Computed values

compound & space group & theory & remark & result & expt. \\
\hline
CsAu2Zn2 & I4/mmm & r2SCAN+rVV10 & - & density 9.16 g/cm3; cohesive energy of the solid 2.50 eV atom⁻¹; density of states at the Fermi level 0.28 per eV per atom & - \\
three-coordinated vacancy in the polar phase of HfO$_2$ (Δμ(O) = −2 eV) & - & r2SCAN (Freysoldt) & Fermi level 2 eV below the conduction edge & E$_{form}$ 4.43 eV & - \\
ZrCoP & Pnma, orthorhombic & r2SCAN & - & E$_f$ -1.14 eV atom⁻¹ & - \\
Er$_2$Pt & Fm$\bar{3}$m, cubic & r2SCAN & - & atomic volume 25.8 Å3/atom & Er2Pt (Pnma): volume 23.92 Å³/atom (diffraction) \\
BaFeO$_3$ & R3m, rhombohedral & r2SCAN & - & total magnetic moment per atom 0.30 μB per atom & BaFeO3 (cubic perovskite, Pm-3m): saturation moment per atom 0.7 μB (powder, in a saturating field, magnetisation) \\
TmNi4Au & F-43m & r2SCAN & - & density 12.34 g/cm3; energy above the convex hull of competing phases 12 meV/atom; density of states at the Fermi level 0.84 per eV per atom & - \\
SiO2: α-quartz with 1 N and 1 O added, in charge state −2, structure f1e522 & - & PBEsol & - & relative energy (starting structure = 0) 1.18 eV & - \\
Ag$_6$Cr$_2$O$_9$ & Fm$\bar{3}$m, cubic & r2SCAN+U & - & density 6.15 g/cm3; energy above the convex hull of competing phases 38 meV/atom & - \\